DFT results

crystal	symmetry	system	method	remark	result	observed
NaIn5Se5S3	R3m, #160	-	r2SCAN+rVV10	-	enthalpy of formation -0.8 eV per atom	-
LiBC2O4F2	Cmcm, #63	-	DD-r2SCANH	-	DD-r²SCANH Eg(min. direct) − Eg(fundamental) 0.16 eV	-
Ruddlesden–Popper NaLaTiO4	-	-	r2SCAN	-	mean atomic volume 13 Å3/atom	-
WMo2Si6	I4/mmm, #139	-	r2SCAN	-	bulk modulus 225 GPa	-
KYbF3	Pnma, #62	-	PBE	-	mean atomic volume 18 Å3/atom	-
Cs3PdSb	Cmcm	-	r2SCAN	-	density 4.55 g/cm³; E_hull (compound itself excluded from the hull) 73 meV atom⁻¹; E_coh 2.10 eV per atom	-
Cs2Mn3Au12Zn2	R-3m, #166	-	the learned potential PET-OMATPES, at its own relaxed structure and not DFT's	-	equilibrium volume predicted by a machine-learned interatomic potential 20.64 Å3/atom; formation energy ΔEf with structures relaxed and evaluated by a machine-learned interatomic potential -0.186 eV per atom; machine-learned force field energy above the hull of competing phases at MLFF-optimised geometries 144 meV atom⁻¹	-
Na2CoO3	Cmme, #67	-	r2SCAN	-	density 2.69 g/cm³; E_hull (compound itself excluded from the hull) 75 meV atom⁻¹; E_coh 3.96 eV per atom	-
SnO	Pca21	-	optB86b-vdW	-	mean atomic volume 19 Å3/atom	SnO (P4/nmm): volume = 17.46 Å³/atom (diffraction)
AgWF8	P6_3mc, #186	-	r2SCAN+U	-	enthalpy of formation -2.3 eV per atom	-
EuPt2Si2	P4/nmm, #129	-	r2SCAN	-	calculated Eg 0.0 eV	-
LaIrTe	P213	-	PBE	-	mean atomic volume 27 Å3/atom	-
alpha-AgVO3	C2/c, #15	-	r2SCAN	-	calculated minimum vertical gap between the valence and conduction bands 2.20 eV	-
UIr2Si2	I4/mmm, #139	-	r2SCAN	metallic, and in good metals electrons carry most of the heat	average sound velocity vm 3.27 km/s; highest acoustic velocity v_max over all propagation directions 5.31 km/s; minimum sound velocity over all directions 2.66 km/s; Zac (polycrystalline) 68.7 MRayl; Cahill's glass limit of the phonon thermal conductivity at 300 K 0.85 W m⁻¹ K⁻¹	-
CaBiO2I	I4mm, #107	-	r2SCAN+rVV10	-	calculated minimum vertical gap between the valence and conduction bands 2.85 eV	-
BaTbCuO2(BO3)	P4bm, #100	-	r2SCAN	-	density 6.80 g/cm³; E_hull (compound itself excluded from the hull) -11 meV atom⁻¹	-
RbSmS2	R-3m, #166	-	r2SCAN+rVV10	4f levels left out	calculated Eg 2.6 eV	-
KVWCl6	P312	-	r2SCAN+U+rVV10	-	enthalpy of formation -1.5 eV per atom	-
TlFeBr3	Pnma, #62	-	r2SCAN+rVV10	-	mean atomic volume 27 Å3/atom	-
LiMoF4	Cmmm, #65	-	HSE06	-	maximum local magnetic moment 1.41 μ_B; μ_0M_s 0.00 T	-
RhNbO4	C2/m, #12	no spin	r2SCAN	-	calculated Eg 0.1 eV	-
BaSr2BN3	P4mm, #99	-	r2SCAN+rVV10	-	magnetic moment 0.0 μB/atom	-
KZnBi	P6_3/mmc, #194	-	r2SCAN+rVV10	-	magnetic moment 0.0 μB/atom	-
Rb3Li2CrTe4	P2_1/m, #11	-	r2SCAN	-	mean atomic volume 33 Å3/atom	-
tolbachite (CuCl2)	-	-	HSE06	-	calculated Eg 2.9 eV	-
Li2CO3	Cmc2_1, #36	-	r2SCAN	-	density 2.18 g/cm³; E_hull (compound itself excluded from the hull) 26 meV atom⁻¹; E_coh 5.21 eV per atom	Li2CO3 (monoclinic, C2/c): density = 2.11 g/cm³ (298 K)
YMn6AlO9	Cm, #8	-	r2SCAN+U	-	mean atomic volume 13 Å3/atom	-
Cs3Fe2Cl9	P6_3/mmc, #194	-	r2SCAN+U+rVV10	-	magnetic moment 0.0 μB/atom	-
Mg2HgZnPo4	I-42m, #121	-	r2SCAN+rVV10	-	density 6.75 g/cm³; E_hull (compound itself excluded from the hull) 24 meV atom⁻¹; E_coh 2.40 eV per atom	-
Sr3Fe2O5Cl2	I4/mmm, #139	-	r2SCAN	-	density 4.69 g/cm³; E_coh 5.16 eV per atom	-
Gd4AuBi3	Pm-3m	-	r2SCAN	-	maximum local magnetic moment 7.25 μ_B; μ_0M_s 1.40 T; absolute DOS spin polarization at EF 100 %; energy advantage of parallel spin alignment over the best alternative arrangement 1 meV per magnetic atom	-
CsThTa2N5	P4/mmm, #123	-	HSE06	-	calculated minimum vertical gap between the valence and conduction bands 0.72 eV	-